Computed values

GeSi11 (Pmm2)
functional: HSE06
theoretical Eg^dir: 1.289 eV

Rh₃CoGa₂ (P2/m)
functional: optPBE-vdW
volume: 13.7 Å³ per atom

Pb2BiInS5 (Cmc21), on the lattice of Ba2BiInS5
functional: CAM-B3LYP
theoretical Eg^dir: 5.180 eV

Ca₅MgS₆ (C2/m)
functional: SevenNet-0 (machine-learned potential)
bulk modulus K: 62 GPa

Li₂CdCl₂Br₂ (Cmmm)
functional: PBEsol+D3(BJ)
wavenumber of the lowest-lying optical phonon at the Brillouin zone centre (negative if imaginary): 78.15 cm^-1

Cu₄Ni₂Sn₃Sb₃ (R32), under biaxial strain of +1% in the (11-20) plane
functional: optB88-vdW
density of states within about 0.4 eV of the Fermi energy: 0.414 states/eV per atom

monoclinic HfO2 (P21/c), +1% biaxial strain in the (010) plane
functional: PBEsol
total energy per atom referenced to zero strain: 1.779 meV/atom
average in-plane stress (tensile positive): 2.803 GPa

Al2BP3 (Imm2)
functional: PBEsol
maximum distance from Al to its first-shell neighbors: 2.369 Å

Cd₃ZnSe₄ (P-4m2)
functional: PET-MAD-S 1.6 (machine-learned potential)
bulk modulus K: 51 GPa

Ga₃BNAs₃ (Amm2)
functional: PBEsol
Debye temperature derived from elastic moduli: 426.7 K

Ga₂TeSe (P-6m2)
functional: vdW-DF2
remark: doubtful: the k-points may have missed a band edge, or a crossing of bands
theoretical bandgap energy: 0.20 eV
experiment: GaTe0.5Se0.5 (alloy, monoclinic, C2/m): band gap 1.8 eV (nanostructure, photoluminescence)

RhSi₂ (Fm-3m)
functional: PET-OMat-S (machine-learned potential)
bulk modulus K: 158 GPa

spinel MgTi₂O₄, under biaxial strain of +2% in the (110) plane
functional: LDA+U
density of states within about 0.4 eV of the Fermi energy: 0.565 states/eV per atom

TiCr₂ (Fd-3m), under biaxial strain of +1.5% in the (001) plane
functional: HSEsol
volume: 12.8 Å³ per atom
experiment: unstrained TiCr2 (P63/mmc): volume 14.05 Å³/atom (diffraction)

WOBr₂I₂ (C2/m)
functional: r2SCAN
remark: doubtful: it includes the strain energy of another functional's geometry
formation enthalpy: -0.96 eV per atom

LaRu₂GeP (I4mm)
functional: r2SCAN
theoretical bandgap energy: 0.00 eV

PbRuTeO₆ (P312)
functional: HSE06
largest atomic spin magnetic moment: 1.317 μB

Ni₈AgAu (P2/m)
functional: r2SCAN
density of states within about 0.4 eV of the Fermi energy: 1.059 states/eV per atom
spin polarization around the Fermi energy: -71.31 %
frequency of the highest optical mode at Γ in the computed cell: 297.9 cm^-1
largest atomic spin magnetic moment: 0.825 μB
E_mix (ref. Ni₄Ag and Ni₄Au, both R-3m): -9.001 meV/atom

SrPd₄O₈ (R-3m)
functional: rMS-RPBEl
density of states within about 0.4 eV of the Fermi energy: 0.775 states/eV per atom

InAl2GaBAs5 (Cm), +3% biaxial strain in the (001) plane
functional: HSE06
cell parameter a: 21.28 Å
unit cell dimension b: 4.037 Å
lattice parameter c: 5.456 Å
mass density: 4.595 g/cm3
⟨dNN⟩: 2.354 Å
shortest center-to-vertex distance in the Al coordination polyhedron: 2.446 Å

FeCo₂Rh (I-4m2), external pressure of 4 GPa
functional: PBEsol
magnetization M: 1.37 Bohr magnetons per atom

Tl2LiIrCl6 (I4/m)
functional: r2SCAN
remark: doubtful
harmonic mean of the directional hole effective masses: 2.217 m_0

Cs₄KCuO₂Se (P4/mmm)
functional: r2SCANh
theoretical bandgap energy: 1.81 eV

Hf₂V₂CN₂ (Imm2)
functional: LDA
formation enthalpy: -1.36 eV per atom

BeInAlTeSe₃ (P1), external pressure of 1.5 GPa
functional: PBE0
theoretical bandgap energy: 2.86 eV

MgZn₂SeTe₂ (Imm2)
functional: PBEsol
volume: 27.5 Å³ per atom

ScBiO4 (C2/c)
functional: HSE06
theoretical bandgap energy: 2.54 eV

KAgTiF₆ (P312)
functional: BLYP
remark: doubtful
effective mass of electrons: 6.02 m_0

Zr₂TiTe₆ (P-3m1)
functional: rVV10
C33: 45.56 GPa
C44: 15.44 GPa
Poisson's ratio νH in the Hill approximation: 0.244

NiMgGa (Amm2)
functional: PET-OMat-S (machine-learned potential)
volume: 16.7 Å³ per atom

A15 Ta₃Au, under biaxial strain of -0.5% in the (001) plane
functional: TM
volume: 17.4 Å³ per atom
experiment: unstrained Ta3Au (Pm-3n): volume 17.78 Å³/atom (diffraction)

InAl₂GaAs₂Sb₂ (Pm)
functional: HSE06
formation enthalpy: -0.36 eV per atom